Simulation summary

AgCd2GaSe4 (space group I-42m) by r²SCAN+rVV10 -> compression modulus 57 GPa
platinum cobaltate delafossite by r²SCAN+rVV10 -> calculated E_gap 0.00 eV [measured: band gap = 0 eV (delafossite 3R, metallic, no gap)]
NaCl-type barium monoxide by r²SCAN+rVV10 -> calculated density 6.06 g/cm³, signed distance to the hull of all other phases (positive above) -513 meV/atom, energy of cohesion 5.37 eV atom⁻¹ [measured: density = 5.992 g/cm³, cohesive energy = 5.095 eV per atom (rock salt)]
iron boride (Fe₃B₂) (space group P4/mbm) by a learned potential, quasi-harmonic to first order, on a structure that the potential relaxed and DFT didn't -> mean linear thermal expansivity at 300 K calculated with a machine-learned force field (MLFF) 6.7 ppm/°C, mean linear thermal expansion coefficient from 300 to 1000 K predicted by a machine-learning potential 8.0 ppm/°C, Grüneisen γ (300 K, ML potential) 1.24, (∂P/∂T)_V at 300 K from a machine-learned interatomic potential 4.56 MPa/K, lattice thermal expansion coefficient (1/a)(da/dT) at 300 K with an ML potential 6.9 ppm/°C, b-axis CTE at 300 K (ML potential) 6.9 ppm/°C
sulphur (space group Pbcn) by r²SCAN+D4 -> total magnetic moment per atom 0.00 μB per atom
yttrium cadmium nitride (Y₃CdN) (space group Imma) by r²SCAN -> calculated density 5.85 g/cm³, signed distance to the hull of all other phases (positive above) -57 meV/atom, energy of cohesion 4.65 eV atom⁻¹, DOS at E_F 0.13 per eV per atom
dolomite-type SrSn(BO3)2 (space group R-3) by the RPA on formation and cohesion (on r²SCAN's orbitals) -> RPA atomization energy per atom 5.75 eV atom⁻¹
Er-Mg-Ni compound ErMg₃Ni₈ (space group R3m), (11-26) surface, spin polarization neglected by r²SCAN -> surface formation energy 1.84 J/m^2
RaSi₇P₁₀ (space group P1) by AFQMC on cohesion (with the RPA's size correction) -> cohesive energy from auxiliary-field quantum Monte Carlo 4.271 eV atom⁻¹, relative correlation contribution to the cohesive energy 47 %
calcium hydride (space group Fm-3m) by r²SCAN -> calculated minimum direct energy gap 3.44 eV
Ba₃PbCl₄F₄ (space group P4mm) by HSE06 -> calculated minimum direct energy gap 6.26 eV, calculated SOC-corrected band gap 5.17 eV
scandium palladium antimonide (ScPdSb) (space group P6₃/mmc) by r²SCAN -> volume per atom 20.4 Å^3/atom
Th-Ni compound ThNi₅ (space group P6/mmm), (11-22) surface by r²SCAN -> surface formation energy 2.25 J/m^2
Ba3Mo2O8 (space group C2) by r²SCAN+U -> compression modulus 58 GPa
lithium nickel aluminum oxide (LiNi₃AlO₅) (space group Cm), (010) surface by r²SCAN+U -> surface formation energy 2.10 J/m^2
palladium selenide (Pd₃Se) (space group Cmcm) by r²SCAN -> upper edge of the occupied d band -0.83 eV
magnesium scandium chromium sulfide (MgScCrS₄) (space group Imma) by HSE06 -> calculated minimum direct energy gap 2.68 eV
barium zirconium niobium oxide (Ba₃ZrNb₂O₉) (space group P6₃/mmc), start: r²SCAN by G₀W₀@r²SCAN -> minimum direct G0W0 band gap (r2SCAN starting point) 1.61 eV, smallest vertical gap minus band gap by single-shot GW on r2SCAN orbitals 0.26 eV
Mn4OF6 (space group P42/nmc) by r²SCAN+U -> shear modulus 40 GPa, modulus of elasticity 108 GPa
Hf-V-Ga compound Hf₃V₂Ga₆ (space group Pmmn) by r²SCAN -> compression modulus 123 GPa
barium bismuth oxide (Ba₂Bi₂O₅) (space group P2₁/c) by GW (G₀W₀@HSE06) -> calculated E_gap 3.59 eV
zinc blende magnesium sulphide by r²SCAN -> volume per atom 22.7 Å^3/atom [measured: MgS (Fm-3m): volume = 17.61 Å³/atom (diffraction)]
TeBr (space group C2/m), scheme: MBD, parts: chains by the tool for HSE06 with many-body dispersion -> interchain binding energy (HSE06, no dispersion correction) -18 meV/Å
Ca2AgGe2 (space group C2/m) by the RPA on formation and cohesion (on r²SCAN's orbitals) -> RPA atomization energy per atom 3.24 eV atom⁻¹, ΔE_f^RPA -0.523 eV atom⁻¹
ZrTaN (space group P4/nmm), (110) surface by r²SCAN -> surface formation energy 2.06 J/m^2
thorium silicide (Th₃Si₄) (space group Immm) by r²SCAN -> calculated density 8.47 g/cm³, signed distance to the hull of all other phases (positive above) 10 meV/atom, energy of cohesion 5.90 eV atom⁻¹, DOS at E_F 0.60 per eV per atom
aluminum monosulfide (space group R3m), (11-20) surface by r²SCAN+rVV10 -> surface formation energy 1.01 J/m^2
V2O3 (space group Ia-3) by HSE06 -> calculated E_gap 2.22 eV [measured: V2O3 (monoclinic, antiferromagnetic insulator, C2/c): band gap = 0.75 eV (single crystal, optical conductivity)]
Li₂SO₄·H₂O (space group P2₁), (001) surface by r²SCAN+rVV10 -> surface formation energy 0.39 J/m^2
strontium magnesium oxide (SrMg₂O₃) (space group Immm) by r²SCAN -> volume per atom 12.2 Å^3/atom
yttrium nickel oxide (YNi₄O₈) (space group R-3m), double counting: following, bands: pbesol, kelvin: 600 by PBEsol+DMFT at 600 K -> magnetic-ion character at the poorer band edge in DMFT, set to 0 if gapless or if a wide band determines the gap 0.00 %
Fe-Ga compound Fe₁₃Ga₃ (space group Pm-3m) by r²SCAN -> total magnetic moment per atom 2.08 μB per atom